According to PBE, MgNb2O8Sn (Amm2, orthorhombic) has an enthalpy of formation of -2.21 eV per atom.

According to PBEsol, As4Ga3In (P1, triclinic) (Cm configuration, 42% heteroatomic pairs) has a V/N of 24.2 Å^3/atom.

According to vdW-DF-cx, CsInMoS4 (F-43m, cubic) (remark: doubtful: it includes the strain energy of another functional's geometry) has an enthalpy of formation of -0.52 eV per atom.

According to PBE, chalcopyrite lithium gallium diselenide has a theoretical band gap Eg of 1.92 eV. Experiment gives it a band gap of 3.4 eV (powder, optical band gap).

At the PBE level, L12 FeNi3 shows a single-crystal elastic constant C12 of 155.4 GPa, a single-crystal elastic constant C44 of 132.9 GPa, a highest spin magnetic moment among all atomic sites of 2.899 μB, a Poisson's ratio (Voigt–Reuss–Hill average) of 0.288, a longitudinal sound velocity vl (polycrystalline) of 6.113 km s⁻¹ and a polycrystalline transverse sound velocity of 3.336 km s⁻¹. When it is measured, the C12 is 148 GPa (298 K), the C44 is 123 GPa (rectangular parallelepiped resonance) and the ordered moment is 2.97 μB (Cu3Au type, for Fe, ordered, neutron diffraction).

At the AM05 level, niobium(III) nitride (NbN) (Fm-3m, cubic) shows an average vF of 9.024 10⁵ m/s.

At the PET-OMat-S (machine-learned potential) level, FeNi2Pt (R3m, rhombohedral) (remark: without LO-TO splitting) shows a top zone-centre optical mode of 273 cm^-1.

At the PBE level, B2Fe3Mg (P6422, hexagonal) shows an enthalpy of formation of -0.24 eV per atom.